{"compound": "yttrium scandium indium nitride (YScIn₂N₄)", "space_group": "No. 10", "system": "+1.2% biaxial strain in the (001) plane", "method": "PET-OMat-S+D3(BJ) (machine-learned potential)", "volume [A^3/atom]": 13.0}
{"compound": "intermetallic TaAu", "space_group": "No. 123", "method": "TPSS", "volume [A^3/atom]": 17.3}
{"compound": "hafnium niobium ruthenium nitride (HfNbRu₂N₄)", "space_group": "No. 156", "method": "PBEsol", "volume [A^3/atom]": 12.2}
{"compound": "VAs2", "space_group": "P6422", "method": "HSE06", "volume [A^3/atom]": 15.0}
{"compound": "C₂ClNO", "space_group": "No. 2", "system": "at 3 GPa", "method": "PBEsol+D3(BJ)", "volume [A^3/atom]": 13.6}
{"compound": "manganese silicide (Mn₃Si)", "space_group": "No. 223", "method": "PBEsol", "volume [A^3/atom]": 10.6, "measured": "Mn3Si (Fm-3m): volume = 11.67 Å³/atom (diffraction)"}
{"compound": "ordered In₀.₇₅Ga₀.₂₅N", "space_group": "No. 115", "method": "PBEsol", "volume [A^3/atom]": 14.4}
{"compound": "Ba2LaNbO6", "space_group": "C2/m", "method": "AM05", "volume [A^3/atom]": 16.0, "measured": "volume = 15.61 Å³/atom (300 K, diffraction)"}